Simulation summary

Task: estimate the BEEF-vdW result for Ba2YFe3O8 (P4/mmm) (-2.25% biaxial strain in the (100) plane).
Answer: calculated band gap 0.00 eV

Task: estimate the DFT (r2SCAN) result for orthorhombic Co4 Ir2 Ta1 V3 (Cmmm).
Answer: calculated band gap 0.00 eV

Q: What does SG4 give for monoclinic C1 Fe2 Ge2 Hf1 Y1 (Cm) (at 2.5 gigapascals)?
A: The calculated band gap is 0.00 eV.

Task: estimate the hybrid DFT (HSE06) result for tetragonal Ag4 Te4 Zr1 (I-42m).
Answer: calculated band gap 2.20 eV

Q: What does mBEEF give for tetragonal Al1 Rh6 Zr1 (P4/mmm) (+1% biaxial strain parallel to (001))?
A: The calculated band gap is 0.00 eV.

Task: estimate the RS-DDH result for C26H16Se2 (P2/c).
Answer: calculated band gap 3.92 eV

Task: estimate the hybrid DFT (HSE06) result for hexagonal Ge1 Rh1 Sc1 (P-62m) (uniaxially strained by -1.6% along [11-20]).
Answer: calculated band gap 0.00 eV

Q: What does r²SCAN0 give for orthorhombic H1 Sc1 Se1 Te1 (Cmc2_1)?
A: The calculated band gap is 1.80 eV.

Q: What does DFT (r2SCAN) give for orthorhombic Hf2 Ir3 Ni3 (Pmmm) (+1.5% (010) biaxial strain, out-of-plane dimension fixed)?
A: The calculated band gap is 0.00 eV.

Q: What does hybrid DFT (HSE06) give for orthorhombic Sb1 Sc5 Te4 (Immm)?
A: The calculated band gap is 0.00 eV.

Task: estimate the hybrid DFT (HSE06) result for BaNb6O16 (Amm2).
Answer: calculated band gap 3.11 eV

Q: What does DFT-PBEsol give for monoclinic Fe1 Mn4 Pd4 (C2/m) (remark: not the ground state)?
A: The calculated band gap is 0.00 eV.

Q: What does DFT (r2SCAN) give for rhombohedral Al2 As1 P1 (R-3m)?
A: The calculated band gap is 0.59 eV.

Q: What does DFT (r2SCAN) give for monoclinic Ge1 Li2 Pb1 S3 Se1 (Cm)?
A: The calculated band gap is 2.34 eV.

Task: estimate the hybrid DFT (HSE06) result for a 2D form of Se3 Sn4 Te1 (at the lattice parameters of Ge4Se3Te) (remark: doubtful: the cells may differ in a second way, such as a distortion that only some of them made, so their differences needn't come from the stated change).
Answer: calculated band gap 0.56 eV

Task: estimate the optB88-vdW result for orthorhombic Co1 O4 Pd1 Zn1 (Imma).
Answer: calculated band gap 0.00 eV

Q: What does mTASK give for Co3Ni (P-6m2) (at 8 GPa)?
A: The calculated band gap is 0.00 eV.

Task: estimate the DFT-PBEsol result for scheelite-type zirconium silicate.
Answer: calculated band gap 4.24 eV
In experiments on ZrSiO4 (phase not stated), the band gap is 6.5 eV (approximate).

Task: estimate the DFT-PBEsol result for tetragonal yttrium oxyfluoride (at the lattice parameters of PuOF).
Answer: calculated band gap 4.74 eV
Measurements on unstrained YOF (R-3m) find a band gap of 7.2 eV (powder).

Q: What does SOGGA give for monoclinic Ba1 Pb2 Se4 Sr1 (P2/m)?
A: The calculated band gap is 1.33 eV.

Q: What does DFT (LDA) give for Y2RePt3Si4 (P-4m2) (+1.5% biaxial strain in the (001) plane)?
A: The calculated band gap is 0.00 eV.

Task: estimate the HSE06@PBE result for double perovskite Ba2CdWO6 (at 6 gigapascals).
Answer: calculated band gap 4.76 eV

Q: What does DFT (LDA) give for orthorhombic hafnium silicate (HfSiO4) (Cmmm) (+1.2% biaxial strain parallel to (010))?
A: The calculated band gap is 1.55 eV.
In the lab, unstrained HfSiO4 (amorphous) shows a band gap of 6.0 eV.

Q: What does hybrid DFT (HSE06) give for orthorhombic indium antimonide (InSb) (Pmna) (uniaxially strained by +3% along [001])?
A: The calculated band gap is 0.00 eV.
In the lab, unstrained InSb (F-43m) shows a band gap of 0.17 eV (298 K).

Q: What does hybrid DFT (HSE06) give for BaBF5 (Pmn21) (+1% biaxial strain in the (001) plane)?
A: The calculated band gap is 9.77 eV.

Task: estimate the LMBJ result for PbPtO3 (Cmcm).
Answer: calculated band gap 0.97 eV

Q: What does rVV10 give for trigonal S7 Sn1 Te1 W3 (P3m1) (remark: doubtful: the gap is so narrow that the bands may be crossed or inverted)?
A: The calculated band gap is 0.02 eV.

Task: estimate the OFR2 result for tetragonal Co1 Ni5 Pt2 (I4/mmm) (+1.5% [001] uniaxial strain, lateral dimensions fixed).
Answer: calculated band gap 0.00 eV

Task: estimate the hybrid DFT (HSE06) result for LuAgS2 (I41md) (at 1.5 GPa).
Answer: calculated band gap 1.91 eV

Q: What does SG4 give for tetragonal Ti8 V1 (I4/mmm)?
A: The calculated band gap is 0.00 eV.

Q: What does DFT (r2SCAN) give for tetragonal tantalum phosphide (TaP) (I4_1md) (uniaxially strained by -1% along [001])?
A: The calculated band gap is 0.00 eV.
When unstrained TaP (I41md) is measured, the band gap is 0 eV (metallic, no gap).

Q: What does TASK give for rhombohedral Bi1 Mg2 O6 Y1 (R3)?
A: The calculated band gap is 3.14 eV.